DFT results

Crystal & Symmetry & Case & Method & Mean atomic volume [Å³/atom] & observed \\
\hline
CsYS2 & R-3m & - & DFT-LDA & 27.1 & - \\
Ti2Ir & No. 139 & - & PET-OMat-S (machine-learned potential) & 15.5 & - \\
VSiC2 & No. 31 & - & MACE-MPA-0 (machine-learned potential) & 11.0 & - \\
K2Na3H5 & No. 12 & - & r2SCAN+SOC & 17.3 & - \\
La2SeO5 & No. 39 & external pressure of 2 GPa & PET-OMAD-S (machine-learned potential) & 16.4 & - \\
LaCo2B2 & I4/mmm & at 3 GPa & CHGNet 0.3.0 (machine-learned potential) & 12.7 & - \\
Sn2HfSiO8 & No. 12 & - & DFT (PBEsol) & 11.0 & - \\
CaCdZn3Se5 & No. 44 & - & AM05 & 25.6 & - \\
V2Ir3Ga & No. 123 & - & SevenNet-l3i5 (machine-learned potential) & 14.1 & - \\
TeO2 & Pmc21 & - & r2SCAN+D3(BJ) & 15.4 & TeO2 (P41212): volume 14.70 Å³/atom (diffraction) \\
AgAlGeSeS3 & P1 & - & hybrid DFT (HSE06) & 23.2 & - \\
WNbSiN & No. 25 & - & DFT (PBEsol) & 13.0 & - \\
Nb2Pd & No. 69 & - & r2SCAN+rVV10 & 16.6 & - \\
NaPbIrH6 & No. 216 & - & SevenNet-0 (machine-learned potential) & 11.0 & - \\
TiMo2CN2 & P3m1 & - & AM05 & 9.9 & - \\
ScZrV2P2 & No. 107 & - & PET-OMAD-S (machine-learned potential) & 14.9 & - \\
In2Al3As5 & No. 119 & external pressure of 4 GPa & DFT-LDA & 23.0 & - \\
Ti3NbMoGe3 & P4mm & - & DFT (r2SCAN) & 16.3 & - \\
Ag2ZnO2 & No. 72 & - & DFT (PBEsol) & 17.2 & - \\
SnGe5Pb2 & Cmm2 & - & HSE03 & 28.8 & - \\
Cu2CdGeSSe3 & Cm & at 4 GPa & BEEF-vdW & 22.1 & - \\
YPtAl & No. 189 & - & WC & 19.3 & - \\
BeHgS2 & I-42d & - & DFT (r2SCAN) & 19.2 & - \\
CsK2ScP2O8 & No. 164 & +1.2% strain applied along the [11-20] axis & HSEsol & 14.5 & unstrained CsK2ScP2O8 (P-3m1): volume 14.72 Å³/atom (293 K, diffraction) \\